Computed values

With PBE, we obtain for tetragonal Fe<sub>3</sub>Co<sub>2</sub>Pd in P4/mmm an average volume per atom of 12.3 Å³ per atom. With LDA, we obtain for HfN in F-43m (remark: doubtful: it includes the strain energy of another functional's geometry) an energy relative to the rock-salt phase of 393.8 meV per atom. Calculations on trigonal CdZnSSe in P3m1 ((0001)-plane biaxial strain: -2.4%) with Stillinger-Weber (force field) yield an energy difference ΔE with respect to the unstrained lattice of 11.59 meV per atom and a half-trace of the in-plane stress tensor (compression negative) of -3.273 GPa. With PBEsol, we obtain for Ta3Nb4N7 in C2/m (at 1.5 GPa) a largest Ta–ligand distance in the first coordination shell of 2.177 Å and a volume change of -0.434 %. In experiments on TaN (phase not stated), the bulk modulus is 288 GPa. With PBE, we obtain for delta-TaN in Fm-3m a bulk modulus K of 332 GPa. With GW (G₀W₀@LDA), we obtain for tetragonal Ba<sub>2</sub>SeS in P4/mmm ((001)-plane biaxial strain: +1.2%) a calculated E<sub>g</sub> (direct) of 3.144 eV. Calculations on trigonal Ge<sub>2</sub>Ga<sub>2</sub>Te<sub>5</sub> in P-3m1 with revTPSS (remark: doubtful: it includes the strain energy of another functional's geometry) yield a formation energy from the elements of -0.14 eV atom⁻¹. With rigid-ion Morse (force field), we obtain for cubic MgZnSc<sub>4</sub>O<sub>8</sub> in F-43m an average volume per atom of 11.9 Å³ per atom. Calculations on rhombohedral Ga<sub>6</sub>InAs<sub>3</sub>Sb<sub>4</sub> in R3m with PBE yield a formation energy from the elements of -0.18 eV atom⁻¹. When NaS (P63/mmc) is measured, the formation enthalpy is -398 kJ/mol for Na2S2 (powder, 298.15 K, experimental value quoted from the National Bureau of Standards tables). Calculations on beta-NaS in P6<sub>3</sub>/mmc with r²SCAN (remark: doubtful: it includes the strain energy of another functional's geometry) yield a formation energy from the elements of -1.02 eV atom⁻¹. With PBEsol, we obtain for trigonal SnSi<sub>2</sub> in P3m1 an isotropic shear modulus μ (Hill approximation) of 41.38 GPa, an E<sub>VRH</sub> of 103.4 GPa, an elastic modulus C<sub>11</sub> of 126.0 GPa, an elastic modulus C<sub>12</sub> of 41.76 GPa, an elastic modulus C<sub>13</sub> of 34.94 GPa and an elastic modulus C<sub>33</sub> of 144.4 GPa. With PBEsol, we obtain for ScInN2 in R-3m a CBM effective mass of 0.71 m0.